Calculated properties

## NbRuNiAl (space group F-43m), (110) surface, 4.3 Å film
LDA results
remark: doubtful: it includes the strain energy of another functional's geometry
surface energy: 2.24 J/m2

## NiAs-type IrSb
r²SCAN results
lattice constant a: 4.027 Å
lattice constant c: 5.566 Å
expt.: a = 3.978, c = 5.521 Å

## CuSrO2, thin film exposing the (100) face, ca. 9 Å thick
optB88-vdW results
work function: 2.40 eV

## hafnium germanate (HfGeO4) (space group #88), Mn replacing Ge (MnGe), 1 out of 4
r²SCAN+rVV10 results
remark: doubtful: it includes the strain energy of another functional's geometry
substitution energy: 0.62 eV

## Ni4Sc5Mg (space group #123), (1 1 0) facet, thickness t = 8.9 Å
GGA-PBEsol results
density of states within about 0.2 eV of the Fermi level: 0.771 states/eV per atom

## Bi3TeSe3 (space group P21/m), (010) surface, 4.0 Å film
HISS results
remark: doubtful: this k-mesh is coarse for a metal
work function: 4.60 eV

## GaAgAu2Sc4 (space group #166)
r²SCAN results
volume: 19.4 Å³/atom

## CuY2Te (space group #63), (0 1 0) facet, thickness t = 11.2 Å
HSE06 results
computed band gap: 0.00 eV